Within r²SCAN, VCoNiZn [P4mm] is found to have a formation enthalpy of -0.15 eV per atom.
Within r²SCAN+rVV10, Na<sub>2</sub>LiTl<sub>3</sub>I<sub>6</sub> [C2/m] is found to have a formation enthalpy of -1.06 eV per atom.
C<sub>16</sub>H<sub>32</sub>N<sub>2</sub>O<sub>9</sub> [C2] was studied in r²SCAN+rVV10, where its formation enthalpy equals -0.42 eV per atom.
K<sub>2</sub>CaCu<sub>2</sub>Cl<sub>6</sub> [C2/m] was studied in r²SCAN+rVV10, where its formation enthalpy equals -1.79 eV per atom.
Pt<sub>2</sub>Cu<sub>3</sub>Zn [P2<sub>1</sub>/m] was studied in r²SCAN, where its formation enthalpy equals -0.27 eV per atom.
Within r²SCAN, Y<sub>5</sub>Pb<sub>3</sub> [P6<sub>3</sub>/mcm] is found to have a formation enthalpy of -0.74 eV per atom. When it is measured, the formation enthalpy is -519 kJ/mol (give or take 0.037, by direct synthesis calorimetry).
Within r²SCAN, W<sub>5</sub>Pt<sub>3</sub> [Cmmm] is found to have a formation enthalpy of -0.10 eV per atom.
Within r²SCAN, Sc2Ru5P3 [Cmc21] is found to have a formation enthalpy of -0.88 eV per atom.